Benchmark for Pd3Sn (Pm-3m)

Volume
- expt.: 15.71 Å³/atom (diffraction)
- expt.: 15.61 Å³/atom (diffraction)
- calculated, BEEF-vdW: 16.89 Å³/atom